1. Co3 Rh3 V2 in R-3m, m/n superlattice, m = 1, n = 1: SevenNet-l3i5 (machine-learned potential) GH 89.38 GPa, Hill Young's modulus EH 236.5 GPa, Poisson's ratio (Hill) 0.323, longitudinal acoustic velocity (polycrystalline average) 5.965 km s⁻¹, transverse elastic wave velocity in the polycrystal 3.050 km s⁻¹, Debye temperature from elastic constants 436.1 K
2. Ge2 Mo1 Ni2 Pd1 in P4mm: PET-OMat-S (machine-learned potential) ΔHf -0.22 eV atom⁻¹
3. C3 Hf4 N3 Y2 in P2/c, m/n superlattice, m = 2, n = 2: r2SCAN-L density of states N(E) averaged over approximately EF ± 0.4 eV 0.136 states/eV per atom
4. In1 K2 O4 Sc1 in P-3m1, m/n superlattice, m = 1, n = 1: MGGAC effective mass of electrons 0.49 m₀
5. NiAs-type MgTe in P63/mmc: M05-2X calculated bandgap 3.93 eV [lab value: MgTe (phase not stated): band gap = 3.49 eV]
6. Ge2 Ni2 Zr1 in I4/mmm: DFT (PBEsol) density of states N(E) averaged over approximately EF ± 0.4 eV 0.650 states/eV per atom
7. MgGeSb2 in I-42d: HSE06 hybrid DFT theoretical density 4.515 g cm⁻³, average distance from each atom to its closest neighbor 2.692 Å, lattice parameter a 6.418 Å, length of lattice vector c 12.16 Å, mean Sb–neighbor distance (4 nearest neighbors) 2.733 Å
8. C1 Co2 in Pnnm: r2SCAN meta-GGA density of states N(E) averaged over approximately EF ± 0.4 eV 0.981 states/eV per atom
9. Cu1 P2 U1 in P4/nmm: PET-OMat-S (machine-learned potential) GH 63.26 GPa, Hill Young's modulus EH 159.9 GPa, C11 198.2 GPa, C12 55.26 GPa, C13 86.54 GPa, C33 163.6 GPa
10. SnSb in Pmna, 2 + 2 superlattice: r2SCAN meta-GGA (remark: doubtful: the k-mesh, or the interpolation on it, may be too coarse) lattice parameter a 6.000 Å, lattice constant b 11.94 Å, length of lattice vector c 3.170 Å
11. C1 Ni3 in R-3c: r2SCAN meta-GGA (remark: doubtful: the average over energy may be far from the value at the Fermi level itself, and can even change the other way) density of states N(E) averaged over approximately EF ± 0.4 eV 0.583 states/eV per atom
12. Cd3 Y1 in Fm-3m: DFT (PBEsol) lattice parameter a 7.047 Å, theoretical density 8.090 g cm⁻³, average distance from each atom to its closest neighbor 3.051 Å, mean Y–neighbor distance (8 nearest neighbors) 3.051 Å [lab value: a = 7.412 Å (diffraction)]